We ran HSE06+D3(BJ) on CuSiO3 in Pmma (remark: not the ground state; doubtful) and found that its theoretical widest band gap in the vicinity of the Fermi level is 3.865 eV. When CuSiO3 (dehydrated dioptase, R-3) is measured, the band gap is 3.52 eV (powder, 300 K, UV-VIS reflectance).
We ran DFT (r2SCAN) on Re substituting for Zn in LiNbO3-type ZnSnO3 in R3c (1 in 8) and found that its total spin moment per cell is 3 μ_B.